Simulation summary

crystal	symmetry	case	functional	remark	E_form [eV per atom]	lab value
NbO₁₂Sc₂Sr₄Ta	I4/mmm, no. 139	-	optB86b-vdW	doubtful: it includes the strain energy of another functional's geometry	-3.34	-
AlIn₄P₅	R3m, no. 160	-	rVV10	doubtful: it includes the strain energy of another functional's geometry	-0.28	-
δ′-NbN	P63/mmc	-	GGA-PBE	-	-1.15	NbN (ε, hexagonal, P63/mmc): formation enthalpy -234 kJ/mol
GeNiPtSi	P2₁/m, no. 11	-	GGA-PBEsol	doubtful: it includes the strain energy of another functional's geometry	-0.54	-
Al5InGa2N8	Cm	-	PET-OMAD-S (machine-learned potential)	-	-1.06	-
thiogallate-type Al₂CdS₄	-	-	LAK	doubtful: it includes the strain energy of another functional's geometry	-1.22	-
Heusler Ga₂IrLi	-	-	PET-OMat-S (machine-learned potential)	-	-0.50	-
BiInSe₃	P2₁/m, no. 11	2D sheet, 1 layer	PBE+D3(BJ)	-	-0.38	-
wurtzite CdSe	P63mc	-	PET-MAD-S 1.6 (machine-learned potential)	-	-0.76	formation enthalpy -144 kJ/mol, or -0.748 eV per atom (at 298 K, from vapour pressures and emf measurements)
Bi₂SSeTe	R3m, no. 160	2D sheet, 1 layer	PBE+D3	doubtful: it includes the strain energy of another functional's geometry	-0.30	-
MoS₄Ta	Pmmn, no. 59	2D sheet, 1 layer	PET-MAD-S 1.6 (machine-learned potential)	doubtful: it includes the strain energy of another functional's geometry	-1.11	-
Fe₂In₃S₈Sc	R3̄m, no. 166	-	MACE-MPA-0 (machine-learned potential)	-	-0.67	-